DFT results

With r²SCAN, we obtain for Se substituting for Sn in Ca2SnO4 in Pbam (1 in 4) a computed largest eigenvalue gap in the neighborhood of the Fermi level of 2.890 eV and a computed energy gap between occupied and unoccupied states of 2.890 eV. Experimentally, undoped Ca2SnO4 (Pbam) has a band gap of 5.05 eV. With MS0, we obtain for K2NiF4-type Ba₂ZrO₄ a computed largest eigenvalue gap in the neighborhood of the Fermi level of 3.619 eV and a computed energy gap between occupied and unoccupied states of 3.619 eV. Calculations on a neutral O interstitial defect (Oᵢ) in rhombohedral In₄Al₃P₇ in R3m (42-atom host supercell) with r2SCAN0 yield a computed largest eigenvalue gap in the neighborhood of the Fermi level of 2.531 eV and a computed energy gap between occupied and unoccupied states of 2.531 eV. With HSE, we obtain for a C-on-Ge substitution (C_Ge) (next to 2 Si and 2 Sn) in monoclinic Sn₃Ge₂Si₇ in Pm (1 in every 4 substituted) a computed largest eigenvalue gap in the neighborhood of the Fermi level of 0.215 eV and a computed energy gap between occupied and unoccupied states of 0.215 eV. Calculations on BaCaMnTe3 in Cmcm with WC (remark: not the ground state) yield a computed largest eigenvalue gap in the neighborhood of the Fermi level of 0.780 eV and a computed energy gap between occupied and unoccupied states of 0.780 eV. Calculations on Pb substituting for Tl in TlBr in P63/mmc (1 in 18) with MVS yield a computed largest eigenvalue gap in the neighborhood of the Fermi level of 1.984 eV and a computed energy gap between occupied and unoccupied states of 0.000 eV. Experimentally, undoped TlBr (CsCl structure, Pm-3m) has a band gap of 2.66 eV (4.2 K, indirect, X6+ to R6-). Calculations on a neutral missing Al atom (V_Al) in monoclinic Ca₂AlGeP in P2₁/m (30-atom host supercell) with HSE yield a computed largest eigenvalue gap in the neighborhood of the Fermi level of 0.402 eV and a computed energy gap between occupied and unoccupied states of 0.000 eV. With HSE, we obtain for PdAgO2 in C2/m a computed largest eigenvalue gap in the neighborhood of the Fermi level of 1.355 eV and a computed energy gap between occupied and unoccupied states of 1.355 eV. Calculations on a neutral I-on-Br antisite defect (I_Br) (5-fold site) in tetragonal Cs₂ThBr₅I in I4mm (36-atom host supercell) with r²SCAN yield a computed largest eigenvalue gap in the neighborhood of the Fermi level of 4.014 eV and a computed energy gap between occupied and unoccupied states of 4.014 eV. With HSE, we obtain for monoclinic ZrIn₁₅S₁₆ in Cm a computed largest eigenvalue gap in the neighborhood of the Fermi level of 0.488 eV and a computed energy gap between occupied and unoccupied states of 0.000 eV. With DFT-LDA, we obtain for a Te-on-Se substitution (Te_Se) (site 4 of 4) in hexagonal W₃MoSe₈ in P6̄m2 (1 in every 24 substituted) a computed largest eigenvalue gap in the neighborhood of the Fermi level of 0.781 eV and a computed energy gap between occupied and unoccupied states of 0.781 eV. Calculations on rhombohedral Ca₂AgO₆At in R3 with HISS yield a computed largest eigenvalue gap in the neighborhood of the Fermi level of 3.401 eV and a computed energy gap between occupied and unoccupied states of 0.821 eV. With r2SCAN+D3(BJ), we obtain for a neutral S-on-Se antisite in GaAlSeS in P3m1 (36-atom cell) a computed largest eigenvalue gap in the neighborhood of the Fermi level of 1.694 eV and a computed energy gap between occupied and unoccupied states of 1.694 eV. Calculations on a Se-on-Cl substitution (Se_Cl) in PbFCl-type CaHCl in P4/nmm (1 in every 16 substituted) with HSE yield a computed largest eigenvalue gap in the neighborhood of the Fermi level of 3.140 eV, a computed energy gap between occupied and unoccupied states of 1.641 eV, a net spin magnetization integrated over the cell of 1 μ_B and a largest local magnetic moment (spin contribution) of 0.622 μ_B. Calculations on a Bi-on-Te substitution (Bi_Te) (next to 3 Cd and 1 Zn) in orthorhombic Cd₃ZnSeTe₃ in Pmm2 (1 in every 12 substituted) with HSE yield a computed largest eigenvalue gap in the neighborhood of the Fermi level of 0.577 eV, a computed energy gap between occupied and unoccupied states of 0.313 eV, a net spin magnetization integrated over the cell of 1 μ_B and a largest local magnetic moment (spin contribution) of 0.224 μ_B. With GGA-PBEsol, we obtain for a Cd-on-Pb substitution (Cd_Pb) (site 2 of 7) in monoclinic Pb₇Se₃Te₄ in Cm (1 in every 21 substituted) a computed largest eigenvalue gap in the neighborhood of the Fermi level of 0.513 eV and a computed energy gap between occupied and unoccupied states of 0.513 eV. Calculations on S substituting for Se (site 6 of 6) in InGa3TeSe3 in P1 (1 in 12) with HSE06+D3(BJ) yield a computed largest eigenvalue gap in the neighborhood of the Fermi level of 0.971 eV and a computed energy gap between occupied and unoccupied states of 0.971 eV. With r²SCAN, we obtain for a Ni-on-Mo substitution (Ni_Mo) (site 2 of 2) in beta-MgMoO₄ (1 in every 4 substituted) (remark: doubtful) a computed largest eigenvalue gap in the neighborhood of the Fermi level of 1.642 eV. In experiments on undoped MgMoO4 (C2/m), the band gap is 4.97 eV (single crystal, optical absorption edge). With GGA-PBEsol, we obtain for a neutral O vacancy (site 7 of 7) in Na2S2O7 in P-1 (44-atom cell) a computed largest eigenvalue gap in the neighborhood of the Fermi level of 4.394 eV and a computed energy gap between occupied and unoccupied states of 4.394 eV. With HSE, we obtain for haydeeite (MgH₆Cu₃O₆Cl₂) a computed largest eigenvalue gap in the neighborhood of the Fermi level of 3.797 eV, a computed energy gap between occupied and unoccupied states of 3.797 eV and a largest local magnetic moment (spin contribution) of 0.768 μ_B. With HSE, we obtain for Ca4Bi6O13 in Amm2 a computed largest eigenvalue gap in the neighborhood of the Fermi level of 2.904 eV and a computed energy gap between occupied and unoccupied states of 2.904 eV. Measurements on Ca4Bi6O13 (Amm2) find a band gap of 2.82 eV (powder, diffuse reflectance). Calculations on a Sr-on-Cd substitution (Sr_Cd) in tetragonal Cu₂CdSnTe₄ in I4̄2m (1 in every 4 substituted) with HISS yield a computed largest eigenvalue gap in the neighborhood of the Fermi level of 1.180 eV and a computed energy gap between occupied and unoccupied states of 1.180 eV. Calculations on a two-dimensional crystal of MnS₂ with HSE yield a computed largest eigenvalue gap in the neighborhood of the Fermi level of 0.800 eV, a computed energy gap between occupied and unoccupied states of 0.800 eV and a largest local magnetic moment (spin contribution) of 3.441 μ_B. With HSE12, we obtain for N substituting for O (site 2 of 3) in SrHfV2O8 in C2/m (1 in 32) a computed largest eigenvalue gap in the neighborhood of the Fermi level of 2.668 eV, a computed energy gap between occupied and unoccupied states of 2.668 eV, a net spin magnetization integrated over the cell of 1 μ_B and a largest local magnetic moment (spin contribution) of 0.627 μ_B. With r²SCAN, we obtain for BeAg2GeO4 in I-4 a computed largest eigenvalue gap in the neighborhood of the Fermi level of 0.977 eV and a computed energy gap between occupied and unoccupied states of 0.977 eV. Calculations on LaLuO3 in R-3 with HSE yield a computed largest eigenvalue gap in the neighborhood of the Fermi level of 5.411 eV and a computed energy gap between occupied and unoccupied states of 5.411 eV. Experimentally, LaLuO3 (perovskite, Pnma) has an optical gap of 5.6 eV. Calculations on a Se-on-Li substitution (Se_Li) in ferroelectric LiNbO₃ in R3c (1 in every 8 substituted) with r2SCAN+rVV10 yield a computed largest eigenvalue gap in the neighborhood of the Fermi level of 1.742 eV and a computed energy gap between occupied and unoccupied states of 0.000 eV. Measurements on undoped LiNbO3 (trigonal, R3c) find a band gap of 4.0 eV. Calculations on an I-on-S substitution (I_S) in hexagonal CuCNS in P6₃mc (1 in every 8 substituted) with HSE yield a computed largest eigenvalue gap in the neighborhood of the Fermi level of 1.762 eV, a computed energy gap between occupied and unoccupied states of 1.427 eV, a net spin magnetization integrated over the cell of 1 μ_B and a largest local magnetic moment (spin contribution) of 0.470 μ_B. Experimentally, undoped CuCNS (P63mc) has a band gap of 3.6 eV. Calculations on an As-on-Se substitution (As_Se) in monoclinic Cs₂CaSe₂ in C2/c (1 in every 12 substituted) with HISS yield a computed largest eigenvalue gap in the neighborhood of the Fermi level of 1.730 eV, a computed energy gap between occupied and unoccupied states of 1.730 eV, a net spin magnetization integrated over the cell of 1 μ_B and a largest local magnetic moment (spin contribution) of 0.567 μ_B. Calculations on a Si-on-Al substitution (Si_Al) (next to 1 Al and 3 Te) in monoclinic GaAl₂Te₃ in C2/m (1 in every 12 substituted) with HSE06+D3(BJ) yield a computed largest eigenvalue gap in the neighborhood of the Fermi level of 1.774 eV and a computed energy gap between occupied and unoccupied states of 0.000 eV. With evGW0@r2SCAN, we obtain for orthorhombic GeSe a computed largest eigenvalue gap in the neighborhood of the Fermi level of 1.273 eV and a computed energy gap between occupied and unoccupied states of 1.273 eV. When GeSe (Pnma) is measured, the band gap is 1.2 eV (optical). Calculations on a Br-on-I substitution (Br_I) (site 2 of 4) in triclinic RaI₄ in P1̄ (1 in every 24 substituted) with HSE yield a computed largest eigenvalue gap in the neighborhood of the Fermi level of 2.369 eV and a computed energy gap between occupied and unoccupied states of 2.369 eV.